First-principles data

tin(IV) bromide (P-43m, cubic), same cell size and shape as SnCl4
functional: DD-r2SCANH
calculated E_gap: 4.17 eV

ScClI2 (C2/m, monoclinic)
functional: DD-RSH-CAM
calculated E_gap: 4.47 eV

AlNb2B6 (P6/mmm, hexagonal)
functional: BEEF-vdW
calculated E_gap: 0.00 eV

SrBiPO6 (P312, trigonal)
functional: HSE06
calculated E_gap: 3.04 eV

zinc blende aluminum arsenide, -1.5% [110] uniaxial strain
functional: HSE06
calculated E_gap: 1.96 eV
experiment: unstrained AlAs (zincblende, F-43m): band gap = 2.15 eV (298 K)

rubidium hexafluorotitanate (Fm-3m, cubic)
functional: r²SCAN
calculated E_gap: 5.60 eV

Ca3SiO (Imma, orthorhombic)
functional: HSE06
calculated E_gap: 0.53 eV
experiment: band gap = 0.87 eV (powder, diffuse reflectance)

La3Tl3S3TeSe2 (Cm, monoclinic), under +3.6% shear between [100] and [010]
functional: r2SCAN+rVV10
calculated E_gap: 1.90 eV